First-principles data

When LiCr₂O₄ (lithium chromium oxide) (space group No. 14) (double counting: following, kelvin: 600) is calculated with PBEsol+DMFT at 600 K, paramagnetic, the calculated paramagnetic-phase band gap from dynamical mean-field theory is 0.0 eV, the DMFT mass renormalization is 5.3, the linear specific-heat coefficient γ (DMFT, per f.u.) is 109.6 mJ/(mol K²), the largest long-lived local moment along one axis in paramagnetic DMFT is 2.4 μB and the largest DMFT instantaneous on-site magnetic moment (z component) is 2.70 μB.

We ran r2SCAN+U on CaLa₂FeO₆ (calcium lanthanum iron oxide) (space group No. 12) and found that its maximum local moment m_max is 3.31 μB, its magnetisation μ_0M is 0.00 T and its FM stabilisation energy against the most favourable competing order is -5 meV per magnetic atom.

We ran HSE06 hybrid DFT on Tl₂Cu₂SnSe₄ (thallium copper tin selenide) (space group No. 42) and found that its calculated VBM–CBM gap is 0.94 eV.

When Na4WFe2As4 (space group I-42m) is calculated with r2SCAN+rVV10, the maximum local moment m_max is 2.79 μB, the magnetisation μ_0M is 0.00 T and the FM stabilisation energy against the most favourable competing order is -67.5 meV per magnetic atom.

We ran r2SCAN+rVV10 on Na₂CdGeSe₄ (space group No. 7) and found that its net spin moment is 0.00 μB/atom.

When YNiTeO6 (space group P-31c) is calculated with r2SCAN meta-GGA (remark: the magnetic order is undecided), the net spin moment is 0.11 μB/atom.

We ran r2SCAN meta-GGA on CaMgAgCd intermetallic (space group No. 216) and found that its mass density is 5.18 g/cm³, its cohesive energy is 2.17 eV atom⁻¹ and its Fermi-level density of states is 0.48 per eV per atom.

When tungsten dodecaboride (WB₁₂) (space group No. 225) is calculated with DFT (PBE), the net spin moment is 0.00 μB/atom.

We ran HSE06 hybrid DFT on RbSi₃As₃ (space group No. 10) and found that its calculated direct gap E_g^dir is 1.98 eV.

When LiTiVO₄ (lithium titanium vanadium oxide) (space group No. 74) is calculated with r2SCAN+U, the calculated direct gap E_g^dir is 1.13 eV.

We ran HSE06 hybrid DFT on lithium metaborate (LiBO₂) (space group No. 166) and found that its calculated VBM–CBM gap is 6.14 eV. In the lab, LiBO2 (P21/c) shows an optical gap of 7.56 eV (vacuum-UV transmission cutoff).

When Ca₃Ni₄O₈ (calcium nickel oxide) (space group No. 166) is calculated with r2SCAN+U, the formation energy is -1.93 eV atom⁻¹.

When calcium ferrate(IV) (CaFeO₃) (space group No. 62) is calculated with r2SCAN meta-GGA, the formation energy is -2.28 eV atom⁻¹.

We ran r2SCANh on La2NCl3 (space group Ibam) and found that its calculated VBM–CBM gap is 4.47 eV.

When Hg2TeI2 (space group P21) is calculated with HSE06 hybrid DFT, the net spin moment is 0.00 μB/atom.

When WSe3Br6 (space group P-3) is calculated with r2SCAN+rVV10, the formation energy is -0.33 eV atom⁻¹.